Calculated properties

Calculations on NiAs-type titanium monoantimonide (space group No. 194) with rSCAN yield a density of states within about 0.2 eV of the Fermi level of 0.844 states/eV per atom and a mean Fermi velocity of 2.635 10⁵ m/s.
Calculations on PbFCl-type calcium hydride bromide with PBE+D3 (remark: without LO-TO splitting) yield a highest zone-center phonon of 1014 cm⁻¹.
Calculations on a free-standing 2D crystal of GeSSe (strained +1.5% along both in-plane axes) with hybrid DFT (HSE06) (remark: doubtful) yield an electron affinity of 5.7 eV.
With SevenNet-l3i5 (machine-learned potential), we obtain for monoclinic PdPt3Si4Zr4 (space group No. 6) a lowest optical phonon at the zone centre (negative if imaginary) of 79.31 cm⁻¹.
With PBE+D3(BJ), we obtain for monoclinic SSeSn (space group No. 12) (-0.5% [010] uniaxial strain) a theoretical band gap of 0.7 eV. Experimentally, SSeSn (alloy, P-3m1) has a band gap of 1.59 eV (nanostructure, diffuse reflectance).
Calculations on monoclinic Ge3Ni3RuSi (space group No. 6) ((001) biaxial strain, ε = +2.4%) with DFT-PBE yield a density of states within about 0.2 eV of the Fermi level of 0.363 states/eV per atom, an energy relative to the unstrained cell of 11.57 meV/atom and a mean in-plane stress, positive in tension of 5.433 GPa.
With rSCAN, we obtain for monoclinic ordered Hf0.5Zr0.5N (space group No. 8) (remark: doubtful: it includes the strain energy of another functional's geometry) an energy relative to the C2/m order with 50% unlike pairs of -0.543 meV/atom.
With SevenNet-l3i5 (machine-learned potential), we obtain for rhombohedral CHf4N4Ti (space group No. 160) a bulk modulus of 255 GPa.
Calculations on MnFePd3Ni3 (space group Pmm2) (+1.6% uniaxial strain along [001]) with DFT-PBEsol yield a density of states within about 0.2 eV of the Fermi level of 0.720 states/eV per atom, a spin polarisation near the Fermi level of -38.16 %, a largest spin moment on one atom of 3.601 μB, an energy relative to the unstrained cell of 1.414 meV/atom and a uniaxial stress, positive in tension of 2.362 GPa.
Calculations on hexagonal CaPd5 (space group No. 191) ((0001) biaxial strain, ε = -1.6%) with DFT-PBEsol yield a density of states within about 0.2 eV of the Fermi level of 0.841 states/eV per atom, an energy relative to the unstrained cell of 6.741 meV/atom and a mean in-plane stress, positive in tension of -4.047 GPa.
With DFT (r2SCAN), we obtain for L21 AlMn2V (remark: doubtful) a volume of 14 Å³ per atom.
Calculations on orthorhombic ordered Ta0.25Nb0.75C (space group No. 25) with DFT (r2SCAN) yield a density of states within about 0.4 eV of the Fermi level of 0.217 states/eV per atom.
Calculations on monoclinic zirconium(IV) oxide (space group No. 14) (+1% [010] uniaxial strain) with HSE06@PBE yield a theoretical band gap of 5.6 eV. Experimentally, unstrained ZrO2 (monoclinic, P21/c) has a band gap of 5.83 eV (direct).
Calculations on rhombohedral germanium(II) sulfide (space group No. 160) with DFT-PBEsol yield a shear modulus (Hill average) of 36.87 GPa, a Young's modulus (Hill average) of 89.12 GPa, an elastic constant C11 of 123.9 GPa, an elastic constant C12 of 27.64 GPa and an elastic constant C13 of 31.27 GPa.
With PET-OMat-S (machine-learned potential), we obtain for SnGeSi6 (space group P-42m) (+0.75% uniaxial strain along [110]) (remark: without LO-TO splitting) a highest zone-center phonon of 461 cm⁻¹.
Calculations on orthorhombic BiNa3O4 (space group No. 65) ((001) biaxial strain, ε = -2.4%) with DFT-PBEsol yield an energy relative to the unstrained cell of 7.248 meV/atom and a mean in-plane stress, positive in tension of -3.555 GPa.